Compound; Space group; Theory; Result; observed
AlB2-type ScB2; P6/mmm; DFT (LDA); "modulus of elasticity in shear (isotropic) 213 GPa; isotropic Young's modulus 478 GPa; isotropic transverse contraction ratio 0.124; C11 538 GPa; C12 55.4 GPa; C13 81.5 GPa"; Young's modulus = 480 GPa (experiment quoted from Levchenko et al.)
lillianite (Pb3Bi2S6); -; optB86b-vdW; "modulus of elasticity in shear (isotropic) 18.2 GPa; isotropic Young's modulus 49.2 GPa; isotropic transverse contraction ratio 0.348; C11 95.2 GPa; C12 42.0 GPa; C13 32.5 GPa"; -
α-AgGaO2; R-3m, No. 166; r2SCAN+rVV10; "modulus of elasticity in shear (isotropic) 48.3 GPa; isotropic Young's modulus 132 GPa; isotropic transverse contraction ratio 0.367; C11 268 GPa; C12 96.9 GPa; C13 83.5 GPa"; -
chalcopyrite ZnSiP2; I-42d; optB86b-vdW; "modulus of elasticity in shear (isotropic) 54.3 GPa; isotropic Young's modulus 135 GPa; isotropic transverse contraction ratio 0.244; C11 138 GPa; C12 60.3 GPa; C13 64.8 GPa"; -
cassiterite (SnO2); -; r2SCAN+D4; "modulus of elasticity in shear (isotropic) 99.1 GPa; isotropic Young's modulus 257 GPa; isotropic transverse contraction ratio 0.297; C11 258 GPa; C12 180 GPa; C13 155 GPa"; shear modulus = 101.8 GPa (single crystal, average of measured elastic constants), Young's modulus = 236 GPa (298 K), Poisson's ratio = 0.294 (rutile, 298 K, Hill average from single-crystal constants, ultrasonic pulse), C11 = 261.7 GPa (single crystal), C12 = 177.2 GPa (cassiterite (rutile structure), 298 K), C13 = 155.5 GPa (single crystal)
Lu2O3; Ia-3, No. 206; r2SCAN0; "modulus of elasticity in shear (isotropic) 78.3 GPa; isotropic Young's modulus 204 GPa; isotropic transverse contraction ratio 0.299; C11 257 GPa; C12 125 GPa; C13 125 GPa"; shear modulus = 69.31 GPa (Mn2O3 type, polycrystal, 293 K, 96% dense, resonance), Young's modulus = 200 GPa (ceramic), Poisson's ratio = 0.3 (ceramic)
IrAs3; Im-3, No. 204; DFT-r2SCAN; "modulus of elasticity in shear (isotropic) 96.9 GPa; isotropic Young's modulus 237 GPa; isotropic transverse contraction ratio 0.225; C12 73.2 GPa; C13 73.2 GPa; C44 91.4 GPa"; -
paraelectric CsH2PO4; -; PBE0; "modulus of elasticity in shear (isotropic) 9.22 GPa; isotropic Young's modulus 24.2 GPa; isotropic transverse contraction ratio 0.314; C11 81.1 GPa; C12 8.7 GPa; C13 9.8 GPa"; -
beta-GaS; P6_3/mmc, No. 194; rev-vdW-DF2; "modulus of elasticity in shear (isotropic) 21.4 GPa; isotropic Young's modulus 52.8 GPa; isotropic transverse contraction ratio 0.236; C11 109 GPa; C12 28.3 GPa; C13 9.7 GPa"; C11 = 155 GPa (β, neutron scattering), C12 = 35.7 GPa (single crystal), C13 = 15 GPa (β, single crystal, Brillouin scattering)
Nb2AlC MAX phase; -; B3LYP; "modulus of elasticity in shear (isotropic) 115 GPa; isotropic Young's modulus 279 GPa; isotropic transverse contraction ratio 0.214; C11 298 GPa; C12 77.0 GPa; C13 106 GPa"; shear modulus = 117 GPa, Young's modulus = 286 GPa, Poisson's ratio = 0.21
orthorhombic CaZrO3; Pnma; vdW-DF2; "modulus of elasticity in shear (isotropic) 84.6 GPa; isotropic Young's modulus 212 GPa; isotropic transverse contraction ratio 0.255; C11 277 GPa; C12 80.8 GPa; C13 101 GPa"; Young's modulus = 180 GPa (ceramic)
rock-salt BaS; Fm-3m, No. 225; DFT-PBEsol; "modulus of elasticity in shear (isotropic) 26.0 GPa; isotropic Young's modulus 65.7 GPa; isotropic transverse contraction ratio 0.265; C11 104 GPa; C12 17.7 GPa; C13 17.7 GPa"; -
alpha-CuInSe2; -; DFT-PBEsol; "modulus of elasticity in shear (isotropic) 22.7 GPa; isotropic Young's modulus 60.9 GPa; isotropic transverse contraction ratio 0.339; C11 80.8 GPa; C12 54.1 GPa; C13 54.2 GPa"; shear modulus = 21.81 GPa (polycrystal, 295 K, from pulse-echo speeds of sound), Young's modulus = 68.8 GPa (chalcopyrite, ultrasound), Poisson's ratio = 0.35 (polycrystal, 295 K, from pulse-echo speeds of sound)
quartz-type GaAsO4; -; RPBE; "modulus of elasticity in shear (isotropic) 23.7 GPa; isotropic Young's modulus 57.9 GPa; isotropic transverse contraction ratio 0.219; C11 55.0 GPa; C12 17.5 GPa; C13 22.6 GPa"; C11 = 59.32 GPa (single crystal, Brillouin spectroscopy), C12 = 21.1 GPa (single crystal, Brillouin spectroscopy)
V2GeC; P6_3/mmc, No. 194; PBE+D3; "modulus of elasticity in shear (isotropic) 113 GPa; isotropic Young's modulus 284 GPa; isotropic transverse contraction ratio 0.263; C11 312 GPa; C12 132 GPa; C13 150 GPa"; -
AuGa2; Fm-3m; LAK; "modulus of elasticity in shear (isotropic) 18.0 GPa; isotropic Young's modulus 49.2 GPa; isotropic transverse contraction ratio 0.368; C11 74.4 GPa; C12 56.2 GPa; C13 56.2 GPa"; -